Calculated properties

DFT (r2SCAN) predicts that orthorhombic NbNiB2 (No. 62) has a volume of 9.6 Å^3/atom.
DFT (r2SCAN) predicts that α-lithium metagallate has a volume of 8.8 Å^3/atom. Experiment gives LiGaO2 (Pna21) a volume of 10.75 Å³/atom (diffraction).
DFT (r2SCAN) gives triclinic Bi4Cu3V2O14 (No. 2) a volume of 13.4 Å^3/atom. Experiment gives it a volume of 13.40 Å³/atom (293 K, diffraction).
DFT (r2SCAN) predicts that C15 YbPt2 has a volume of 18.4 Å^3/atom. In experiments on it, the volume is 16.75 Å³/atom (diffraction).
DFT (r2SCAN) predicts that BaC2 (C2/c) has a volume of 23.4 Å^3/atom.
DFT (r2SCAN) predicts that SrTiSiO5 (C2/c) has a volume of 12.2 Å^3/atom.
DFT (r2SCAN) predicts that cubic perovskite CsYbF3 (Pm-3m) has a volume of 19.4 Å^3/atom.
r2SCAN+rVV10 predicts that monoclinic Cu2HgSnTe3S (No. 8) has a volume of 27.4 Å^3/atom.
r2SCAN+rVV10 predicts that orthorhombic ordered Sr0.75Ca0.25S (No. 65) has a volume of 26.1 Å^3/atom.
DFT (r2SCAN) predicts that orthorhombic digallium trisulfide (No. 44) has a volume of 22.0 Å^3/atom. As measured, Ga2S3 (Cc) has a volume of 21.34 Å³/atom (294 K, diffraction).
r2SCAN+rVV10 predicts that monoclinic LiBa2GaS4 (No. 11) has a volume of 24.7 Å^3/atom.
DFT (r2SCAN) gives monoclinic barium superoxide (No. 14) a volume of 17.0 Å^3/atom.
r2SCAN+U gives orthorhombic Ti2VO4 (No. 43) a volume of 10.6 Å^3/atom.
DFT (r2SCAN) gives HgGa4P4Se (R3m) a volume of 21.7 Å^3/atom.
r2SCAN+U predicts that alpha-MnMoO4-type chromium(III) vanadate has a volume of 11.8 Å^3/atom. When it is measured, the volume is 11.66 Å³/atom (293 K, diffraction).
DFT (r2SCAN) gives EuTaO4 (C2/c) a volume of 12.7 Å^3/atom.